NaBO2 (R-3c): calculated and measured properties

Volume
- calculated, HSE06+D3: 10.46 Å³/atom
- calculated, BEEF-vdW: 11.44 Å³/atom
- calculated, HSE06: 11.03 Å³/atom
- calculated, LDA: 10.15 Å³/atom
- calculated, r2SCAN: 10.74 Å³/atom
- calculated, RPBE: 12.23 Å³/atom
- calculated, MACE-MPA-0 (a learned potential that was trained on PBE), at its own relaxed structure and not DFT's: 11.51 Å³/atom
- calculated, revPBE: 12.11 Å³/atom
- calculated, MS2: 10.73 Å³/atom
- calculated, revTPSS: 11.11 Å³/atom
- calculated, HSEsol: 10.64 Å³/atom
- calculated, PBE0: 11.01 Å³/atom
- calculated, PBEsol: 10.88 Å³/atom
- calculated, PBE: 11.39 Å³/atom
- expt.: 11.08 Å³/atom (diffraction)

Lattice constant a
- calculated, revTPSS: 11.94 Å
- calculated, HSE06: 11.88 Å
- calculated, MS2: 11.84 Å
- calculated, PBE: 11.99 Å
- calculated, PBEsol: 11.9 Å
- calculated, r2SCAN: 11.86 Å
- calculated, rVV10: 11.93 Å
- calculated, optB86b-vdW: 11.94 Å
- calculated, LDA: 11.72 Å
- calculated, B3LYP: 11.91 Å
- calculated, PBE0: 11.88 Å
- calculated, vdW-DF2: 12 Å
- calculated, BEEF-vdW: 12 Å
- calculated, SCAN: 11.8 Å
- expt.: 11.925 Å (X-ray diffraction)
- expt.: 11.93 Å
- expt.: 11.94 Å

Density
- calculated, HSE06: 2.48 g/cm³
- calculated, r²SCAN+rVV10: 2.6 g/cm³
- calculated, PBEsol: 2.51 g/cm³
- calculated, r2SCAN: 2.54 g/cm³
- expt.: 2.46 g/cm³ (hexagonal, 293 K)
- expt.: 2.464 g/cm³ (hexagonal)
- expt.: 2.5 g/cm³

Lattice constant c
- calculated, r²SCAN+rVV10: 6.255 Å
- calculated, PBEsol: 6.375 Å
- calculated, optB86b-vdW: 6.334 Å
- calculated, PBE: 6.594 Å
- calculated, HSEsol: 6.332 Å
- calculated, r2SCAN: 6.346 Å
- calculated, r²SCAN+D4: 6.303 Å
- calculated, PBE+D3: 6.346 Å
- calculated, revTPSS: 6.481 Å
- calculated, PBE0: 6.484 Å
- calculated, LDA: 6.144 Å
- calculated, HSE06+D3: 6.256 Å
- calculated, BLYP: 6.731 Å
- calculated, HSE06: 6.495 Å
- expt.: 6.49 Å
- expt.: 6.46 Å
- expt.: 6.439 Å (X-ray diffraction)
- expt.: 6.422 Å (hexagonal)

Formation energy
- calculated, r²SCAN+D3: -2.463 eV/atom
- calculated, B3LYP: -2.489 eV/atom
- calculated, revPBE: -2.157 eV/atom
- calculated, PET-OMATPES (a learned potential that was trained on r²SCAN), at its own relaxed structure and not DFT's: -2.434 eV/atom
- calculated, PBEsol: -2.29 eV/atom
- calculated, LDA: -2.501 eV/atom
- calculated, the RPA on formation and cohesion (on PBEsol's orbitals): -2.45 eV/atom
- calculated, r2SCAN: -2.435 eV/atom
- calculated, PBE: -2.258 eV/atom
- calculated, PBE0: -2.34 eV/atom
- calculated, HSE06: -2.336 eV/atom
- calculated, BLYP: -2.394 eV/atom
- calculated, revPBE+D3: -2.244 eV/atom
- calculated, LAK: -2.445 eV/atom
- expt.: -977 kJ/mol, or -2.531 eV/atom (formation enthalpy, 298 K)